In2ScAlN4 (Cm), +1% uniaxial strain along [100] / AM05 / electron band mass 0.19 m₀
Ga3P2N, nanosheet / DFT-PBE / computed minimum direct band gap 0.824 eV
NiCuIn2 (C2/m, no. 12) / PET-OMat-S (machine-learned potential) / compression modulus 87 GPa
Ba5P4 (Pnma, no. 62), under uniaxial strain of +1.6% in the [001] direction / B3LYP / computed minimum direct band gap 2.359 eV
Cu2ZnHfSe4 (I-4, no. 82), under uniaxial strain of +1% in the [001] direction / DFT-PBEsol / computed minimum direct band gap 1.305 eV
ordered Ge0.9Si0.1 (R3m, no. 160) / DFT-PBEsol / computed minimum direct band gap 0.154 eV
ZnGe2SnO5 (P3m1, no. 156) / rVV10 (remark: doubtful) / cell parameter along the c axis 14.89 Å
B1 ZrN / DFT (LDA) / volume 11.5 A^3/atom [expt.: volume = 11.99 Å³/atom (diffraction)]
ScBa2Cu3O7 (Pmmm, no. 47) / SevenNet-0 (machine-learned potential) / E_form -1.80 eV/atom
CdZnS2 (P3m1), P3m1 order with 38% unlike pairs / DFT-PBE / volume 22.9 A^3/atom
1T-TiSe2, (0001) in-plane biaxial strain of -1.6% / PBE+D3(BJ) (remark: without LO-TO splitting) / highest-frequency Γ mode without LO–TO splitting 322 cm-1
YMnBi2 (I4/mmm, no. 139), (100) in-plane biaxial strain of +4.5%, no out-of-plane cell relaxation / MACE-MPA-0 (machine-learned potential) / energy relative to the unstrained structure 35.58 meV atom⁻¹ / mean in-plane normal stress in the tension-positive convention 4.349 GPa